Simulation summary

Task: estimate the PBE0 result for neutral Ag_K in trigonal AgKBr2 [P-3m1] (calculated in a cell of 36 atoms).
Answer: theoretical largest gap near EF 4.072 eV and theoretical energy of the lowest unoccupied state relative to the highest occupied state 4.072 eV

Task: estimate the DFT (r2SCAN) result for neutral V_Al (site 3 of 6) in trigonal Al3As2Sb [P3m1] (calculated in a cell of 48 atoms) (remark: doubtful: the moment doesn't fit the electron count, so bands are partly filled on this k-mesh).
Answer: theoretical largest gap near EF 0.806 eV and theoretical energy of the lowest unoccupied state relative to the highest occupied state 0.000 eV

Task: estimate the B3LYP result for SnSi7 [R3].
Answer: theoretical largest gap near EF 0.799 eV and theoretical energy of the lowest unoccupied state relative to the highest occupied state 0.799 eV

Q: What does HSEsol give for Ag_Pb (site 2 of 2) in orthorhombic Ti2ZrPb3O9 [Pmm2] (1 out of 6) (remark: doubtful)?
A: The theoretical largest gap near EF is 1.712 eV.

Q: What does PBE+D3 give for a sheet of GaSe?
A: The theoretical largest gap near EF is 1.915 eV and the theoretical energy of the lowest unoccupied state relative to the highest occupied state is 1.915 eV.

Task: estimate the DFT-PBE result for Pb_Cr in triclinic Cr2LiNaO4 [P-1] (1 out of 8).
Answer: theoretical largest gap near EF 0.522 eV and theoretical energy of the lowest unoccupied state relative to the highest occupied state 0.279 eV

Q: What does hybrid DFT (HSE06) give for a freestanding sheet of gallium(II) sulfide?
A: The theoretical largest gap near EF is 3.329 eV and the theoretical energy of the lowest unoccupied state relative to the highest occupied state is 3.329 eV.

Task: estimate the PBE0 result for Sc2GaAlO6 [R3].
Answer: theoretical largest gap near EF 6.974 eV and theoretical energy of the lowest unoccupied state relative to the highest occupied state 6.974 eV

Q: What does HSE06@PBE give for β-yttrium pyrosilicate?
A: The theoretical largest gap near EF is 6.572 eV and the theoretical energy of the lowest unoccupied state relative to the highest occupied state is 6.572 eV.

Q: What does HSE06@PBE give for monoclinic HgCd2Te3 [Pm]?
A: The theoretical largest gap near EF is 0.786 eV and the theoretical energy of the lowest unoccupied state relative to the highest occupied state is 0.786 eV.

Q: What does DFT (LDA) give for neutral V_O (site 2 of 4) in monoclinic Zn2MgO3 [C2/m] (calculated in a cell of 24 atoms)?
A: The theoretical largest gap near EF is 1.209 eV and the theoretical energy of the lowest unoccupied state relative to the highest occupied state is 1.209 eV.
Experimentally, Zn2MgO3 (alloy, P63mc) has a band gap of 3.99 eV (film, optical transmission).

Task: estimate the HSE06+D3(BJ) result for a freestanding sheet of ordered GaSe0.5S0.5.
Answer: theoretical largest gap near EF 3.362 eV and theoretical energy of the lowest unoccupied state relative to the highest occupied state 3.362 eV

Task: estimate the HSE06@PBE result for monoclinic ordered Ga0.625Al0.375N [Cm].
Answer: theoretical largest gap near EF 4.023 eV and theoretical energy of the lowest unoccupied state relative to the highest occupied state 4.023 eV

Q: What does DFT-PBEsol give for monoclinic ordered In0.5Ga0.5N [Cm]?
A: The theoretical largest gap near EF is 0.429 eV and the theoretical energy of the lowest unoccupied state relative to the highest occupied state is 0.429 eV.
When In0.5Ga0.5N (alloy, wurtzite, P63mc) is measured, the band gap is 1.75 eV (film, 295 K, optical absorption).

Task: estimate the DFT-PBE result for a neutral Ge vacancy (5-fold site) in Hf3Ge3N8 [Imm2] (28-atom cell).
Answer: theoretical largest gap near EF 1.234 eV and theoretical energy of the lowest unoccupied state relative to the highest occupied state 1.234 eV

Task: estimate the HSE06+D3(BJ) result for trigonal Zn2Cd2S3Se [P3m1].
Answer: theoretical largest gap near EF 1.910 eV and theoretical energy of the lowest unoccupied state relative to the highest occupied state 1.910 eV

Q: What does HSEsol give for a neutral Si-on-Ge antisite in GeSi3 [R3m] (28-atom cell)?
A: The theoretical largest gap near EF is 1.153 eV and the theoretical energy of the lowest unoccupied state relative to the highest occupied state is 1.153 eV.

Task: estimate the hybrid DFT (HSE06) result for a neutral Te interstitial in KLiTe [P4/nmm] (under +1.5% of biaxial strain in the (001) plane, 24-atom cell).
Answer: theoretical largest gap near EF 2.335 eV and theoretical energy of the lowest unoccupied state relative to the highest occupied state 2.335 eV

Task: estimate the DFT-PBE result for trigonal ZnCdMgTe3 [P3m1].
Answer: theoretical largest gap near EF 0.972 eV and theoretical energy of the lowest unoccupied state relative to the highest occupied state 0.972 eV

Q: What does TPSS give for W_Mo in 2H-molybdenum diselenide (1 out of 8)?
A: The theoretical largest gap near EF is 0.851 eV and the theoretical energy of the lowest unoccupied state relative to the highest occupied state is 0.851 eV.
As measured, undoped MoSe2 (2H, P63/mmc) has a band gap of 1.16 eV (single crystal, 300 K, FTIR transmission).

Q: What does PBE0@PBE give for neutral In_Ga (site 3 of 3) in rhombohedral ordered In0.5Ga1.5S3 [R3] (calculated in a cell of 30 atoms)?
A: The theoretical largest gap near EF is 1.910 eV and the theoretical energy of the lowest unoccupied state relative to the highest occupied state is 1.910 eV.

Task: estimate the DFT-PBEsol result for neutral V_Ga (site 1 of 2) in trigonal Al3Ga2InN6 [P3m1] (calculated in a cell of 36 atoms) (remark: doubtful: the moment doesn't fit the electron count, so bands are partly filled on this k-mesh).
Answer: theoretical largest gap near EF 1.179 eV and theoretical energy of the lowest unoccupied state relative to the highest occupied state 0.000 eV

Task: estimate the hybrid DFT (HSE06) result for N substituting for P (site 5 of 6) in InGa5P6 [P1] (1 in 12).
Answer: theoretical largest gap near EF 0.788 eV and theoretical energy of the lowest unoccupied state relative to the highest occupied state 0.788 eV

Q: What does DFT (LDA) give for Mo substituting for Nb in LiNbF6 [R-3] (1 in 4) (remark: doubtful: it relaxed to a cell whose proportions differ from the given one's by over 8%)?
A: The theoretical largest gap near EF is 4.245 eV and the theoretical energy of the lowest unoccupied state relative to the highest occupied state is 0.000 eV.

Task: estimate the hybrid DFT (HSE06) result for a neutral Al-on-Sc antisite (site 1 of 2) in Sc4AlInN6 [Cmmm] (24-atom cell).
Answer: theoretical largest gap near EF 1.686 eV and theoretical energy of the lowest unoccupied state relative to the highest occupied state 1.686 eV

Task: estimate the hybrid DFT (HSE06) result for trigonal ordered Hg0.5Zn0.5Se [P3m1].
Answer: theoretical largest gap near EF 0.624 eV and theoretical energy of the lowest unoccupied state relative to the highest occupied state 0.624 eV

Q: What does r²SCAN+rVV10 give for Cl_O in calcite-type indium borate [R-3c] (1 out of 24)?
A: The theoretical largest gap near EF is 3.020 eV and the theoretical energy of the lowest unoccupied state relative to the highest occupied state is 0.000 eV.
Measurements on undoped InBO3 (calcite type, R-3c) find a band gap of 5.3 eV (powder).

Task: estimate the PBEsol0 result for tetragonal zirconium germanate [P4/nbm].
Answer: theoretical largest gap near EF 6.113 eV and theoretical energy of the lowest unoccupied state relative to the highest occupied state 6.113 eV

Task: estimate the DFT (r2SCAN) result for Al_Ge (site 2 of 2) in tetragonal Ge5HfN8 [I-4] (1 out of 10).
Answer: theoretical largest gap near EF 2.224 eV and theoretical energy of the lowest unoccupied state relative to the highest occupied state 0.000 eV

Task: estimate the optB88-vdW result for P_S (site 2 of 2) in 4H-tin disulfide (1 out of 16).
Answer: theoretical largest gap near EF 0.394 eV and theoretical energy of the lowest unoccupied state relative to the highest occupied state 0.000 eV
Experiment gives undoped SnS2 (4-layer polytype, P63mc) a band gap of 2.22 eV (optical absorption).

Task: estimate the DFT-PBEsol result for neutral Li_i in rhombohedral NbLi2SbO6 [R3] (calculated in a cell of 40 atoms).
Answer: theoretical largest gap near EF 2.591 eV and theoretical energy of the lowest unoccupied state relative to the highest occupied state 0.000 eV

Q: What does DFT (LDA) give for cubic ordered Cs0.25Rb0.75H [Pm-3m]?
A: The theoretical largest gap near EF is 2.038 eV and the theoretical energy of the lowest unoccupied state relative to the highest occupied state is 2.038 eV.